DFT results

At the PBEsol level, CuIrMo6 (Pm-3) shows a lattice constant a of 4.903 Å, a density of 11.72 g/cm³ and a mean distance to the nearest neighbour of 2.510 Å.
According to r2SCAN, BrHORb2 (P2_1/m) (-0.5% uniaxial strain along [001]) has a lattice constant a of 6.963 Å, a lattice constant b of 4.484 Å, a lattice constant c of 8.882 Å, a density of 3.375 g/cm³, a mean distance to the nearest neighbour of 2.142 Å and a shortest distance from Br to its first shell of neighbours of 3.186 Å. Measurements on BrHORb2 (P21/m) find a = 6.918, b = 4.483, c = 8.85 Å (single crystal, single-crystal X-ray diffraction, on the paper's own axes).
According to r2SCAN, Sr2K2NiO2Se2 (I4/mmm) has a lattice constant a of 4.210 Å, a lattice constant c of 21.44 Å, a density of 4.387 g/cm³ and a mean distance to the nearest neighbour of 2.623 Å.
At the r²SCAN+rVV10 level, S4Te2Zr3 (P-3m1) (+1% biaxial strain in the (0001) plane) shows a lattice constant a of 3.806 Å, a lattice constant c of 18.55 Å, a density of 4.690 g/cm³, a mean distance to the nearest neighbour of 2.648 Å, a shortest distance from Te to its first shell of neighbours of 2.912 Å and a longest distance from Te to its first shell of neighbours of 2.912 Å.
At the r2SCAN level, BF5LiNa (C2/c) (remark: doubtful: two programs disagree under PBEsol) shows a lattice constant a of 7.891 Å and a mean distance from Li to its 6 nearest neighbours of 2.100 Å.
At the r2SCAN level, SrSc2SnO6 (R3) (at 4 GPa) shows a lattice constant a of 5.489 Å, a lattice constant c of 14.46 Å, a density of 5.178 g/cm³, a mean distance to the nearest neighbour of 2.078 Å and a mean distance from the Sc site to its 6 nearest neighbours of 2.115 Å.
At the r2SCAN level, In2Ga2BAs5 (I-4m2) shows a lattice constant a of 3.968 Å, a lattice constant c of 29.11 Å, a density of 5.466 g/cm³, a mean distance to the nearest neighbour of 2.416 Å, a shortest distance from In to its first shell of neighbours of 2.589 Å and a longest distance from In to its first shell of neighbours of 2.600 Å.
At the r²SCAN+D3(BJ) level, GePbS6Se2Zr2 (Cm) (+0.5% biaxial strain in the (100) plane) shows a lattice constant a of 14.17 Å, a lattice constant b of 3.702 Å, a lattice constant c of 10.87 Å, a density of 4.731 g/cm³, a mean distance to the nearest neighbour of 2.389 Å and a shortest distance from Zr to its first shell of neighbours of 2.619 Å.